Formula; Space group; Case; measured; Method; Remark; Result
Ga4SeS3; Cm; -; -; r²SCAN+D3(BJ); -; "lattice parameter along the a axis 15.77 Å; b lattice parameter 3.631 Å; c lattice constant 6.283 Å; mass per unit volume 4.230 g/cc; mean NN distance 2.347 Å; β (conventional cell) 97.55 °"
NiCu; P-6m2; (11-20) surface, 4.9 Å film; -; PBE; -; work function 4.5 eV
FeNiB; Fmmm; (110) surface, 7.1 Å film; -; PBEsol; -; net spin moment 0.7 Bohr magnetons per atom
rhombohedral PbSnTe2; #166; (11-20) surface, 8.9 Å thick layer; -; LDA; -; VBM depth below vacuum 4.7 eV
CuAl2-type CrSb2; -; -; CrSb2 (marcasite/loellingite type, Pnnm): ordered moment 1.94 μB (for Cr, 4 K, neutron diffraction); PBE; -; "electronic density of states near the Fermi level (within about 0.4 eV) 0.690 states/eV per atom; spin polarization ratio near the Fermi energy 22.69 %; maximum local spin moment 2.233 μ_B"
MnFeP2Te6; -; two-dimensional crystal; -; HSEsol; -; net spin moment 0.5 Bohr magnetons per atom
hexagonal KRb2Ti3P3Br6; #189; -; -; PBEsol; -; volume per atom 29 Å3/atom
Sn2GeSi; P3m1; In substituting for Sn (next to 4 Ge), 1 in 16; -; r²SCAN; -; substitution energy E_sub 0.0 eV
MgCd2Zn3S3Se3; P31m; -; -; r²SCAN+rVV10; -; "orientationally averaged effective hole mass (harmonic average) 0.437 mₑ; G_VRH 21.80 GPa; VRH-averaged elastic modulus E 58.57 GPa; highest phonon frequency at q = 0 for the cell used in the calculation 360.5 cm-1; alloy formation enthalpy from the P3m1 parent compounds MgZnSSe and CdZnSSe -1.206 meV atom⁻¹"
monoclinic AlB2N2P; #8; neutral Al-site vacancy, 36-atom simulation cell; -; r²SCAN+D3(BJ); -; "average outward displacement of the defect's nearest neighbors 0.040 Å; maximum atomic displacement in the host lattice 0.288 Å"
hexagonal ordered Sn0.5Ge0.5; #194; (11-20) surface, 9.7 Å thick layer; -; r²SCAN+SOC; doubtful: it includes the strain energy of another functional's geometry; surface energy 0.6 J m-2
trigonal Ga2AlP3; #156; neutral Ga-site vacancy (site 1 of 2), 24-site supercell, all Δμ = 0 relative to the elemental phases; -; PBE; -; formation energy 4.2 eV
rutile TiO2; #136; (1 1 0) surface, 13.0 Å thick layer; ionisation energy 8.2 eV ((110) face); PBE+U; -; VBM depth below vacuum 7.2 eV
Zn2SeS; P3m1; (11-20) surface, 5.8 Å film; -; r²SCAN; -; "mean NN distance 2.320 Å; slab thickness d between the centres of the outermost atoms 4.319 Å; shortest nearest-neighbor distance 2.242 Å"
Sc3Sb5Te12; -; two-dimensional crystal; -; r²SCAN+rVV10; doubtful; VBM depth below vacuum 5.3 eV
monoclinic ordered SnS1.5Se0.5; #6; two-dimensional crystal, 3L; -; LDA; doubtful; VBM depth below vacuum 6.2 eV